Calculated properties

trigonal cobalt platinum nickel silicide (CoPtNi2Si5) (space group P3m1, No. 156), (11-20)-oriented surface, 3.7 Å film | HSE06 | total magnetic moment per atom: 0.20 μ_B/atom
Cs2CuMnCl6 (space group I4/mmm), (100) surface, 10.8 Å film | r²SCAN | total magnetic moment per atom: 0.40 μ_B/atom
MgMnSi (space group P4/nmm), (100) surface, 7.6 Å film | LDA | total magnetic moment per atom: 0.76 μ_B/atom
orthorhombic Fe-Co-Pd compound FeCo3Pd3 (100) surface (space group Imm2, No. 44), 6.6 Å film | r²SCAN | total magnetic moment per atom: 1.43 μ_B/atom
Ni2Rh2Pd (space group Immm) | LDA | total magnetic moment per atom: 0.06 μ_B/atom
monoclinic NaTmS2O8 (010) surface (space group P21/m, No. 11), 6.9 Å film | PBEsol | total magnetic moment per atom: 0.17 μ_B/atom
CoPt (space group I41/amd) | LDA | total magnetic moment per atom: 1.03 μ_B/atom; vs expt.: CoPt (P4/mmm): saturation moment per atom = 1.2 μB (magnetization)
tetragonal Ru-Ir-Co compound RuIr4Co3 (110) surface (space group P4/mmm, No. 123), 5.6 Å film | r²SCAN (remark: doubtful) | total magnetic moment per atom: 0.92 μ_B/atom
monoclinic iron cobalt silicide (Fe8Co2Si) (space group C2/m, No. 12), (001)-oriented surface, 11.9 Å film | r²SCAN | total magnetic moment per atom: 2.31 μ_B/atom
tetragonal uranium rhodium germanide (URh2Ge2) (space group P4/nmm, No. 129), (100)-oriented surface, 8.3 Å film | r²SCAN (remark: not the ground state) | total magnetic moment per atom: 0.43 μ_B/atom
monoclinic CuZnP2O7 (space group C2/c, No. 15) | B1WC | total magnetic moment per atom: 0.09 μ_B/atom
monoclinic Hf2VSe3Te3 (space group Cm, No. 8), nanosheet, 1 layer | rVV10 | total magnetic moment per atom: 0.16 μ_B/atom
Eu2CN2Cl2 (space group C2/m) | r²SCAN | total magnetic moment per atom: 2.00 μ_B/atom
scandium iron silicide (ScFeSi), thin (100)-oriented layer, about 10 Å thick (on the ordered crystal's own axes) | SOGGA | total magnetic moment per atom: 0.18 μ_B/atom
trigonal Co-Ag compound Co2Ag (10-10) surface (space group P-3m1, No. 164), 9.1 Å film | HSE06 (remark: doubtful: the cells may be in different spin or electronic states, so their differences needn't come from the stated change) | total magnetic moment per atom: 1.31 μ_B/atom
Ca2RuIrO6 (space group C2/m) | PBEsol | total magnetic moment per atom: 0.04 μ_B/atom
rhombohedral W-Co compound WCo (11-20) surface (space group R-3m, No. 166), 5.4 Å film | PBEsol | total magnetic moment per atom: 0.24 μ_B/atom
Zr-Ti-Ag compound ZrTiAg, thin (101)-oriented layer, about 10 Å thick, with Zn for the outermost Ag | HSE06 | total magnetic moment per atom: 0.15 μ_B/atom
tetragonal Mn-Co-Ni compound Mn3Co5Ni2 (110) surface (space group P4/mmm, No. 123), 6.9 Å film | LDA (remark: not the ground state) | total magnetic moment per atom: 1.82 μ_B/atom
PuB2C (space group R-3m) | LDA | total magnetic moment per atom: 1.12 μ_B/atom
CmAs, thin (001)-oriented layer, about 12 Å thick, with Er for the outermost Cm | PBEsol+U | total magnetic moment per atom: 2.44 μ_B/atom
tetragonal Ti-Co compound TiCo3 (space group I4/mmm, No. 139) | PBEsol | total magnetic moment per atom: 0.73 μ_B/atom
rhombohedral Ir-Co-Pt compound IrCo2Pt (11-20) surface (space group R-3m, No. 166), 7.9 Å film | PBEsol | total magnetic moment per atom: 1.07 μ_B/atom
Ni (space group Fm-3m), (001) surface, 12.1 Å film | PBEsol | total magnetic moment per atom: 0.65 μ_B/atom